DFT results

PET-OMat-S (machine-learned potential) predicts that AgCu2Al [Fm-3m] (remark: without LO-TO splitting) has a top optical phonon of 232 cm⁻¹.

PBE predicts that low cristobalite (silicon(IV) oxide) has an energy relative to the P6522 structure of -8.66 meV/atom.

LDA gives MoSO6 [Pmn21] (at a pressure of 1.5 GPa) a volume of 12.1 Å³ per atom. Measurements on MoSO6 (C2/c) at ambient pressure find a volume of 14.02 Å³/atom (diffraction).

r2SCAN+D3(BJ) gives SrCaTi2O6 [I-42m] (+3% shear strain between [100] and [001]) (remark: doubtful) a hole mass (harmonic mean over directions) of 2.124 m_e.

PBE gives Ta2CuAl5 [P4/mmm] a volume of 15.8 Å³ per atom.

MEAM (force field) gives alpha-elemental iron (+4.5% equibiaxial strain in (111)) an energy relative to the unstrained cell of 49.50 meV/atom and a mean in-plane stress, positive in tension of 13.73 GPa.

PBEsol predicts that MgZnSnO4 [Imma] (+3% equibiaxial strain in (001)) has an energy relative to the unstrained cell of 10.38 meV/atom and a mean in-plane stress, positive in tension of 4.687 GPa.

PBEsol gives hafnium(IV) silicate (HfSiO4) [P-6m2] (+2% equibiaxial strain in (10-10), other strain components zero) a calculated band gap of 4.78 eV. Experiment gives unstrained HfSiO4 (amorphous) a band gap of 6.0 eV.

r2SCAN predicts that zincblende gallium monophosphide has a volume of 20.2 Å³ per atom. Experimentally, it has a volume of 20.24 Å³/atom (diffraction).

PBE predicts that Na2BiPO6 [R-3] has a calculated smallest direct gap of 0.473 eV.

HSE06 predicts that Ba2YPaO6 [Fm-3m] (at 2.5 GPa) has a calculated smallest direct gap of 5.665 eV.

PW91 predicts that δ-molybdenum mononitride [P63mc] (relaxed from P63mc) has a density of states within about 0.4 eV of the Fermi level of 0.401 states/eV per atom.

PBE predicts that Sr2HfTiO6 [Amm2] (-1.5% biaxial strain in the (100) plane) has a longest distance from Sr to its first shell of neighbours of 3.087 Å and a strain normal to the (100) plane of 0.879 %.

r2SCAN gives ScTaC2 [R-3m] (-0.8% equibiaxial strain in (0001)) a density of states within about 0.2 eV of the Fermi level of 0.124 states/eV per atom, an energy relative to the unstrained cell of 2.570 meV/atom and a mean in-plane stress, positive in tension of -4.573 GPa.

PET-OMat-S+D3(BJ) (machine-learned potential) gives Sr2CaGa3Si3H3 [R3] a bulk modulus of 57 GPa.

PBEsol+D3 predicts that CuGaSeTe [I212121] has an energy of formation of -0.25 eV per atom.

PET-OMat-S+D3(BJ) (machine-learned potential) predicts that CuGa5S8 [P-42m] has an elastic constant C44 of 41.76 GPa, a Poisson's ratio (Hill average) of 0.232, a longitudinal speed of sound in a polycrystal of 4.923 km/s, a transverse speed of sound in a polycrystal of 2.910 km/s and an elastic Debye temperature of 352.5 K.

LDA gives ZnSn3O4 [P4mm] a hole mass (harmonic mean over directions) of 1.060 m_e.

CHGNet 0.3.0 (machine-learned potential) predicts that L10 MnGa [P4/mmm] has a lowest optical phonon at the zone centre (negative if imaginary) of 112.9 cm⁻¹.

HSE06@PBE gives CuAu-ordered Al0.5Ga0.5N (-1% equibiaxial strain in (001)) a calculated smallest direct gap of 4.230 eV.

revPBE predicts that YSc3InN5 [Cmmm] has a calculated band gap of 0.36 eV.

PBE+D3(BJ) gives 2H-plumbous iodide (-1.5% equibiaxial strain in (0001)) a lowest optical phonon at the zone centre (negative if imaginary) of 63.96 cm⁻¹, a mean electronic relative permittivity of 6.332 and a long-wavelength refractive index (mean over directions) of 2.516. When unstrained PbI2 (P-3m1) is measured, the electronic permittivity is 6.1 (in the basal plane, infrared reflectivity) and the refractive index is 2.7.

HSE06 gives palmierite-type strontium orthovanadate (-1.2% [0001] uniaxial strain) a calculated smallest direct gap of 5.445 eV. Measurements on unstrained Sr3V2O8 (R-3m) find a band gap of 3.45 eV (powder, 295 K, UV-visible diffuse reflectance).

GFN1-xTB (tight binding) gives elemental silicon-II a volume of 16.8 Å³ per atom. Measurements on Si (Fd-3m) find a volume of 20.02 Å³/atom (298 K, diffraction).

r2SCAN predicts that Au3Ag3Sn2 [Amm2] (-3.6% equibiaxial strain in (001)) has a density of states within about 0.2 eV of the Fermi level of 0.275 states/eV per atom.

HSE06 predicts that BiSi2NbO8 [I-4m2] (+1.5% uniaxial strain along [001]) has a calculated smallest direct gap of 1.991 eV.

LDA gives Mn6PtNiN2 [P4/mmm] (-1.2% equibiaxial strain in (001)) a lattice constant a of 3.619 Å, a lattice constant c of 7.359 Å, a density of 10.53 g/cm³, a mean distance to the nearest neighbour of 1.964 Å, a shortest distance from N to its first shell of neighbours of 1.810 Å and a longest distance from N to its first shell of neighbours of 1.855 Å.

PBE predicts that SrCaPt3O8 [R3m] (-2.4% uniaxial strain along [11-20]) has a lattice constant a of 6.354 Å, a lattice constant c of 15.91 Å, a density of 7.658 g/cm³, a mean distance to the nearest neighbour of 2.089 Å, a shortest distance from Sr to its first shell of neighbours of 2.384 Å and a longest distance from Sr to its first shell of neighbours of 2.542 Å.

GFN1-xTB (tight binding) gives Al4PAs2Sb [R3m] (-0.5% [0001] uniaxial strain) an energy relative to the unstrained cell of 0.182 meV/atom and a uniaxial stress, positive in tension of -0.523 GPa.

PET-OMat-S (machine-learned potential) gives RbAu3PI [P3m1] an energy of formation of -0.34 eV per atom.

PBEsol gives PbCdSe2 [Pmn21] a calculated smallest direct gap of 1.216 eV.

revPBE gives Ta3NbO10 [Pm] a calculated band gap of 1.61 eV.